First-principles data

We ran MACE-MPA-0+D3(BJ) (machine-learned potential) on LaY3Al4O12 (Im-3m) and found that its volume is 10.2 Å³ per atom.

When CsRbPdBrCl5 (Imm2) is calculated with r2SCAN, the energy of mixing from CsRbPdCl6 and CsRbPdBr6 in the F-43m structure is 2.244 meV/atom.

When In2AsP (P-4m2) is calculated with HSE06, the calculated band gap is 0.68 eV.

We ran r2SCAN on LaRu3B2 (P6/mmm) and found that its volume is 13.6 Å³ per atom. Experimentally, it has a volume of 13.63 Å³/atom (diffraction).